| Formula | Space group | Theory | Lattice parameter a [Å] | c-axis lattice parameter [Å] | experiment |
|---|---|---|---|---|---|
| GdFe3(BO3)4 | R32 | RPBE | 9.712 | 7.814 | a = 9.52, c = 7.544 Å (297 K, diffraction) |